Simulation summary

Formula & Space group & System & Method & Result & experimental value \\
\hline
La2MgPtO6 & P21/c & - & Boltzmann equation in r²SCAN & BTE-calculated mean phonon thermal conductivity κ$_{ph}$ at 300 K using the r²SCAN functional 5.03 W m⁻¹ K⁻¹; max/min LTC anisotropy at 300 K (DFT-r2SCAN + BTE) 1.30; lattice contribution to the thermal conductivity along the least conducting axis at 300 K, calculated by solving the BTE with the r²SCAN functional 4.26 W m⁻¹ K⁻¹ & - \\
delafossite CuCoO$_{2}$ & R$\bar{3}$m, rhombohedral & temperature: 300, grain: 20 & Boltzmann equation in r²SCAN & BTE-calculated mean phonon thermal conductivity κ$_{ph}$ at 300 K using the r²SCAN functional 109.56 W m⁻¹ K⁻¹; r2SCAN lattice thermal conductivity at 300 K for a grain size of 20 nm 18.4 W m⁻¹ K⁻¹ & - \\
SrUO$_{4}$ & Cmmm, orthorhombic & temperature: 300 & Boltzmann equation in r²SCAN & BTE-calculated mean phonon thermal conductivity κ$_{ph}$ at 300 K using the r²SCAN functional 7.17 W m⁻¹ K⁻¹; ratio of coherence conductivity κ$_{c}$ to total lattice thermal conductivity κ$_{L}$ at 300 K (BTE with the r2SCAN functional) 3 % & - \\
TlCuZrSe$_{3}$ & Cmcm, orthorhombic & temperature: 300 & Boltzmann equation in r²SCAN & BTE-calculated mean phonon thermal conductivity κ$_{ph}$ at 300 K using the r²SCAN functional 1.04 W m⁻¹ K⁻¹ & thermal conductivity = 1.15 W/(m K) (295 K) \\
CsNbMoN4 & P31c & - & Boltzmann equation in r²SCAN & BTE-calculated mean phonon thermal conductivity κ$_{ph}$ at 300 K using the r²SCAN functional 1.99 W m⁻¹ K⁻¹; max/min LTC anisotropy at 300 K (DFT-r2SCAN + BTE) 1.75; lattice contribution to the thermal conductivity along the least conducting axis at 300 K, calculated by solving the BTE with the r²SCAN functional 1.60 W m⁻¹ K⁻¹ & - \\
AlSiF$_{7}$ & Imma, orthorhombic & temperature: 300 & Boltzmann equation in r²SCAN & BTE-calculated mean phonon thermal conductivity κ$_{ph}$ at 300 K using the r²SCAN functional 4.62 W m⁻¹ K⁻¹ & - \\
CsRbPd$_{2}$Te$_{4}$ & C222$_{1}$, orthorhombic & temperature: 300 & Boltzmann equation in r²SCAN+rVV10 & BTE-calculated mean phonon thermal conductivity κ$_{ph}$ at 300 K using the r²SCAN functional 0.28 W m⁻¹ K⁻¹; lattice contribution to the thermal conductivity along the least conducting axis at 300 K, calculated by solving the BTE with the r²SCAN functional 0.20 W m⁻¹ K⁻¹; max/min LTC anisotropy at 300 K (DFT-r2SCAN + BTE) 1.63; mode-averaged phonon linewidth normalized by frequency at 300 K in r2SCAN with van der Waals corrections 5.0 %; wave-like tunneling fraction of the lattice thermal conductivity at 300 K from r2SCAN with van der Waals corrections 41 % & - \\
aragonite-type LaBO$_{3}$ & - & temperature: 300, grain: 20 & Boltzmann equation in r²SCAN & BTE-calculated mean phonon thermal conductivity κ$_{ph}$ at 300 K using the r²SCAN functional 4.19 W m⁻¹ K⁻¹; lattice contribution to the thermal conductivity along the least conducting axis at 300 K, calculated by solving the BTE with the r²SCAN functional 4.05 W m⁻¹ K⁻¹; max/min LTC anisotropy at 300 K (DFT-r2SCAN + BTE) 1.08; ⟨Γ/ω⟩ (phonon BTE, r2SCAN, 300 K) 2.2 %; ratio of coherence conductivity κ$_{c}$ to total lattice thermal conductivity κ$_{L}$ at 300 K (BTE with the r2SCAN functional) 7 %; r2SCAN lattice thermal conductivity at 300 K for a grain size of 20 nm 2.3 W m⁻¹ K⁻¹ & - \\
Ag$_{4}$PbP$_{10}$ & R3m, rhombohedral & - & Boltzmann equation in r²SCAN & BTE-calculated mean phonon thermal conductivity κ$_{ph}$ at 300 K using the r²SCAN functional 1.91 W m⁻¹ K⁻¹; max/min LTC anisotropy at 300 K (DFT-r2SCAN + BTE) 1.25; lattice contribution to the thermal conductivity along the least conducting axis at 300 K, calculated by solving the BTE with the r²SCAN functional 1.76 W m⁻¹ K⁻¹ & - \\
rutile MgF2 & P42/mnm & - & Boltzmann equation in r²SCAN & BTE-calculated mean phonon thermal conductivity κ$_{ph}$ at 300 K using the r²SCAN functional 22.31 W m⁻¹ K⁻¹ & thermal conductivity = 14.7 W/(m K) (polycrystal, hot-pressed) \\
Bi2PtTeSe4 & P3m1 & temperature: 300 & Boltzmann equation in r²SCAN+D4 & BTE-calculated mean phonon thermal conductivity κ$_{ph}$ at 300 K using the r²SCAN functional 4.58 W m⁻¹ K⁻¹ & - \\
Na2Nb2TeS3 & P3m1 & temperature: 300 & Boltzmann equation in r²SCAN & BTE-calculated mean phonon thermal conductivity κ$_{ph}$ at 300 K using the r²SCAN functional 8.83 W m⁻¹ K⁻¹ & - \\
K$_{3}$AuGe$_{4}$ & Pmmn, orthorhombic & - & Boltzmann equation in r²SCAN & BTE-calculated mean phonon thermal conductivity κ$_{ph}$ at 300 K using the r²SCAN functional 0.68 W m⁻¹ K⁻¹ & - \\
Sr$_{2}$UN$_{3}$Cl & P$\bar{6}$m2, hexagonal & temperature: 300 & Boltzmann equation in r²SCAN & BTE-calculated mean phonon thermal conductivity κ$_{ph}$ at 300 K using the r²SCAN functional 5.10 W m⁻¹ K⁻¹; κ$_{lat}$ along the lowest-conductivity axis (T = 300 K, r²SCAN) 2.18 W m⁻¹ K⁻¹; lattice thermal conductivity anisotropy κ$_{max}$/κ$_{min}$ at 300 K (r2SCAN) 3.0; mean fractional phonon linewidth ⟨Γ/ω⟩ at T = 300 K from r²SCAN 1.7 %; ratio of coherence conductivity κ$_{c}$ to total lattice thermal conductivity κ$_{L}$ at 300 K (BTE with the r2SCAN functional) 2 % & - \\
KAlGe & P$\bar{6}$m2, hexagonal & temperature: 300, grain: 50 & Boltzmann equation in r²SCAN & BTE-calculated mean phonon thermal conductivity κ$_{ph}$ at 300 K using the r²SCAN functional 5.65 W m⁻¹ K⁻¹; lattice contribution to the thermal conductivity along the least conducting axis at 300 K, calculated by solving the BTE with the r²SCAN functional 1.83 W m⁻¹ K⁻¹; max/min LTC anisotropy at 300 K (DFT-r2SCAN + BTE) 4.12; ⟨Γ/ω⟩ (phonon BTE, r2SCAN, 300 K) 1.5 %; ratio of coherence conductivity κ$_{c}$ to total lattice thermal conductivity κ$_{L}$ at 300 K (BTE with the r2SCAN functional) 1 %; r2SCAN lattice thermal conductivity at 300 K for a grain size of 50 nm 3.2 W m⁻¹ K⁻¹ & - \\
Dy$_{3}$CuSiSe$_{7}$ & P6$_{3}$, hexagonal & temperature: 300 & Boltzmann equation in r²SCAN+rVV10 & BTE-calculated mean phonon thermal conductivity κ$_{ph}$ at 300 K using the r²SCAN functional 1.42 W m⁻¹ K⁻¹; lattice contribution to the thermal conductivity along the least conducting axis at 300 K, calculated by solving the BTE with the r²SCAN functional 1.39 W m⁻¹ K⁻¹; max/min LTC anisotropy at 300 K (DFT-r2SCAN + BTE) 1.08; mode-averaged phonon linewidth normalized by frequency at 300 K in r2SCAN with van der Waals corrections 2.0 %; wave-like tunneling fraction of the lattice thermal conductivity at 300 K from r2SCAN with van der Waals corrections 13 % & - \\
KAuO2 & Cmcm & temperature: 300 & Boltzmann equation in r²SCAN & BTE-calculated mean phonon thermal conductivity κ$_{ph}$ at 300 K using the r²SCAN functional 5.52 W m⁻¹ K⁻¹ & - \\
NaYO$_{2}$ & R$\bar{3}$m, rhombohedral & temperature: 300, grain: 20 & Boltzmann equation in r²SCAN & BTE-calculated mean phonon thermal conductivity κ$_{ph}$ at 300 K using the r²SCAN functional 8.31 W m⁻¹ K⁻¹; lattice contribution to the thermal conductivity along the least conducting axis at 300 K, calculated by solving the BTE with the r²SCAN functional 4.30 W m⁻¹ K⁻¹; max/min LTC anisotropy at 300 K (DFT-r2SCAN + BTE) 2.40; ⟨Γ/ω⟩ (phonon BTE, r2SCAN, 300 K) 2.3 %; ratio of coherence conductivity κ$_{c}$ to total lattice thermal conductivity κ$_{L}$ at 300 K (BTE with the r2SCAN functional) 2 %; r2SCAN lattice thermal conductivity at 300 K for a grain size of 20 nm 4.1 W m⁻¹ K⁻¹ & - \\
BaSr$_{2}$Br$_{5}$Cl & Pm, monoclinic & temperature: 300 & Boltzmann equation in r²SCAN & BTE-calculated mean phonon thermal conductivity κ$_{ph}$ at 300 K using the r²SCAN functional 0.57 W m⁻¹ K⁻¹ & - \\
BaPt3Se4 & P4/m & temperature: 300 & Boltzmann equation in r²SCAN & BTE-calculated mean phonon thermal conductivity κ$_{ph}$ at 300 K using the r²SCAN functional 8.41 W m⁻¹ K⁻¹ & - \\
Pr4O4TeSe & P4/mmm & temperature: 300 & Boltzmann equation in r²SCAN & BTE-calculated mean phonon thermal conductivity κ$_{ph}$ at 300 K using the r²SCAN functional 5.07 W m⁻¹ K⁻¹; κ$_{lat}$ along the lowest-conductivity axis (T = 300 K, r²SCAN) 1.77 W m⁻¹ K⁻¹; lattice thermal conductivity anisotropy κ$_{max}$/κ$_{min}$ at 300 K (r2SCAN) 3.8; mean fractional phonon linewidth ⟨Γ/ω⟩ at T = 300 K from r²SCAN 1.8 %; ratio of coherence conductivity κ$_{c}$ to total lattice thermal conductivity κ$_{L}$ at 300 K (BTE with the r2SCAN functional) 3 % & - \\
Ba$_{3}$YbB$_{8}$S$_{16}$ & P422, tetragonal & temperature: 300 & Boltzmann equation in r²SCAN & BTE-calculated mean phonon thermal conductivity κ$_{ph}$ at 300 K using the r²SCAN functional 6.19 W m⁻¹ K⁻¹; κ$_{lat}$ along the lowest-conductivity axis (T = 300 K, r²SCAN) 1.77 W m⁻¹ K⁻¹; lattice thermal conductivity anisotropy κ$_{max}$/κ$_{min}$ at 300 K (r2SCAN) 8.5; mean fractional phonon linewidth ⟨Γ/ω⟩ at T = 300 K from r²SCAN 1.6 %; ratio of coherence conductivity κ$_{c}$ to total lattice thermal conductivity κ$_{L}$ at 300 K (BTE with the r2SCAN functional) 5 % & - \\
PdPt$_{2}$S$_{6}$ & P3m1, trigonal & temperature: 300 & Boltzmann equation in r²SCAN+rVV10 & BTE-calculated mean phonon thermal conductivity κ$_{ph}$ at 300 K using the r²SCAN functional 79.19 W m⁻¹ K⁻¹ & - \\
ZnCrO4 & Cmcm & temperature: 300 & Boltzmann equation in r²SCAN & BTE-calculated mean phonon thermal conductivity κ$_{ph}$ at 300 K using the r²SCAN functional 4.65 W m⁻¹ K⁻¹ & - \\